r2SCAN+rVV10 predicts that KMnCrTe2 (I-4m2, no. 119) has a volume of 28.1 Å³ per atom.
r²SCAN gives Li4Mg2Ru2O9 (C2/m, no. 12) a volume of 9.5 Å³ per atom.
r²SCAN gives IrAu3Zn4 (Pmm2, no. 25) a volume of 15.1 Å³ per atom.
r²SCAN predicts that CoCrGe2O6(OH)2 (P1, no. 1) has a volume of 8.2 Å³ per atom.
Experiment gives CuGaS2 (I-42d) a volume of 18.75 Å³/atom (diffraction). r²SCAN predicts that chalcopyrite CuGaS2 (I-42d) has a volume of 18.6 Å³ per atom.
r²SCAN gives CsCr3Sb5 (Amm2, no. 38) a volume of 29.0 Å³ per atom.
r²SCAN gives ThCoNi4 (R-3m, no. 166) a volume of 13.8 Å³ per atom.
r2SCAN+U gives Ni3In2O6 (C2/m, no. 12) a volume of 11.2 Å³ per atom.